Calculated properties

Measurements on Cs2ZrF6 (P-3m1) find a volume of 19.81 Å³/atom (diffraction). cesium hexafluorozirconate (P-3m1, trigonal) was studied in r2SCAN+rVV10, where its average volume per atom equals 18.9 Å³/atom.

Na2PdAs2 (Cmcm) was studied in r2SCAN+rVV10, where its E_form equals -0.50 eV per atom.